Calculated properties

GeTe (Pmma, orthorhombic) by DFT-LDA → cell volume per atom 32.0 Å³ per atom; vs expt.: GeTe (Fm-3m): volume 27.27 Å³/atom (diffraction)
MgAl₂SnO₆ (P3̄m1, trigonal), at a pressure of 4.5 GPa by rev-vdW-DF2 (remark: doubtful: the gap is so narrow that the bands may be crossed or inverted) → calculated minimum direct band gap 0.022 eV
V₇Ag (Im3̄m, cubic) by GGA-PBEsol → cell volume per atom 13.4 Å³ per atom
TlIn₄I₅ (R3̄m, rhombohedral) by GGA-PBEsol → VRH shear modulus G 7.29 GPa, modulus of elasticity (Hill average) 19.26 GPa, C11 27.97 GPa, C12 9.75 GPa, C13 16.16 GPa
Ni₅Ge (C2/m, monoclinic), biaxially strained by +2% in the (100) plane by BEEF-vdW → DOS within ~0.2 eV of E_F 1.271 states/eV per atom, spin polarisation of the electronic states near the Fermi level -34.20 %, maximum local spin moment 0.236 Bohr magnetons
PdNi₂In (P4/mmm, tetragonal) by PET-OMat-S (machine-learned potential) → lowest zone-center optical phonon frequency (negative if imaginary) 108.4 cm^-1
anatase (TiO₂), sheared by +2.25% between the [001] and [100] axes by GLLB-SC → electron band mass 0.81 m_e; vs expt.: unstrained TiO2 (anatase, I41/amd): electron mass 1 m_e (single crystal)
Ta4AlW5 (P4/mmm), -2.4% biaxial strain in the (100) plane by HSE → calculated E_gap 0.00 eV
La₄IrSeS₂ (P2/m, monoclinic) by r²SCAN → cell volume per atom 27.0 Å³ per atom
Al₅NPAs₃ (R3m, rhombohedral), at a pressure of 1.5 GPa by optPBE-vdW → cell volume per atom 20.0 Å³ per atom
Hf₃Bi₂Sb (Cmcm, orthorhombic) by HSE12s → calculated E_gap 0.00 eV
ZrGeO₄ (P4/nbm, tetragonal), under biaxial strain of +2% in the (001) plane, other dimensions fixed by r²SCAN (remark: doubtful) → harmonic average of the effective mass of holes over crystal directions 2.223 m_e
HfTa₂Cu₃Zn₆ (Cmm2, orthorhombic) by GGA-PBEsol → cell volume per atom 14.3 Å³ per atom
Al₂TeO₆ (P3̄1m, trigonal), biaxially strained by -1.5% in the (112̄0) plane by HLE16 → electron band mass 0.38 m_e
ThSi2-type BaGe₂ by GGA-PBEsol → C33 97.12 GPa, C44 21.76 GPa, VRH Poisson's ratio 0.273, longitudinal wave velocity of the polycrystalline aggregate 3.691 km s⁻¹, transverse elastic wave velocity in the polycrystal 2.063 km s⁻¹, Debye temperature from elastic constants 227.0 K
Mg₃Zn₃Se₅Te (P3m1, trigonal) by r²SCAN → bulk elastic modulus 54 GPa
WO₃ (Pbcn, orthorhombic), +3.6% [001] uniaxial strain by r²SCAN (remark: doubtful) → harmonic average of the effective mass of holes over crystal directions 2.032 m_e
ordered Sn₁.₅Si₁.₅C₄ (R3m, rhombohedral), at a pressure of 6 GPa by GGA-PBEsol → DOS within ~0.4 eV of E_F 0.060 states/eV per atom
CaSnN₂ (P4/nmm, tetragonal) by DFT-LDA → median optical transition energy 5.232 eV
NbPtAg₃Pd (Pm, monoclinic), ordered, space group Pm by HSEsol → DOS within ~0.4 eV of E_F 0.508 states/eV per atom
Fe5Si7 (I4mm), -3% biaxial strain in the (001) plane by SevenNet-l3i5 (machine-learned potential) → energy difference ΔE with respect to the unstrained lattice 18.25 meV per atom, mean in-plane stress (negative in compression) -8.217 GPa
Na₂CdMnCl₆ (R3, rhombohedral) by r²SCAN → electron band mass 0.47 m_e
Li2MgSiS4 (I-4) by HSE → calculated E_gap 4.54 eV
MnNiSn (P6₃/mmc, hexagonal) by HISS → total magnetic moment per atom 1.39 μ_B/atom